When Sc7InN8 [C2/m] (-0.5% biaxial strain in the (010) plane) is calculated with r²SCAN+D3(BJ)-ATM (remark: doubtful), the effective mass of electrons is 0.31 m0.
When scandium gallium aluminum nitride (ScGaAl2N4) [Pm, No. 6] (sheared by +5.4% between the [001] and [010] axes) is calculated with PET-OMAD-S (machine-learned potential), the E_strained − E_unstrained is 7.400 meV per atom and the σ_shear is 3.803 GPa.
We ran MACE-MPA-0 (machine-learned potential) on the Au-Cu-In-Sn compound Au2CuInSn4 [P2/m, No. 10] and found that its E_f is -0.1 eV/atom.
We ran PET-OMAD-S (machine-learned potential) on Al4N3P [P-43m, No. 215] and found that its calculated Vickers hardness (empirical relation) is 10.95 GPa, its polycrystalline longitudinal elastic wave velocity v_l is 9.256 km s⁻¹, its speed of sound (shear waves, polycrystal) is 4.943 km s⁻¹ and its Debye temperature from elastic constants is 705.5 K.
We ran DFT-PBEsol on FH2Sc [P4/mmm, No. 123] and found that its harmonic average of the effective mass of holes over crystal directions is 0.630 m0, its Voigt–Reuss–Hill shear modulus is 26.62 GPa, its E_VRH is 69.22 GPa, its elastic tensor component C11 is 119.0 GPa and its elastic tensor component C12 is 4.01 GPa.
We ran DFT-PBEsol on Cu5AuSn2 [Amm2] (+1% biaxial strain in the (010) plane) and found that its density of states within about 0.2 eV of the Fermi energy is 0.259 states/eV per atom.
We ran AM05 on paraelectric LiO3Ta (at 12 gigapascals) and found that its calculated VBM–CBM gap is 3.3 eV. Measurements on LiO3Ta (R3c) at ambient pressure find a band gap of 4.8 eV.
We ran DFT-PBEsol on hexagonal close-packed La and found that its V/N is 35 Å3/atom. Experimentally, La (Fm-3m) has a volume of 37.03 Å³/atom (diffraction).
When GeMoO6Pb [P312, No. 149] is calculated with DFT-PBE, the V/N is 14 Å3/atom.
We ran DFT (LDA) on the Ti-W-Al compound TiWAl4 [Amm2, No. 38] and found that its V/N is 15 Å3/atom.
We ran CHGNet 0.3.0 (machine-learned potential) on fluorite-type CoSi2 [Fm-3m, No. 225] (under uniaxial strain of +2.4% in the [111] direction) and found that its V/N is 13 Å3/atom. When unstrained CoSi2 (Fm-3m) is measured, the volume is 12.87 Å³/atom (diffraction).
We ran HSE06@PBE on Mg6O12SW [R-3, No. 148] and found that its calculated direct gap E_g,dir is 5.066 eV.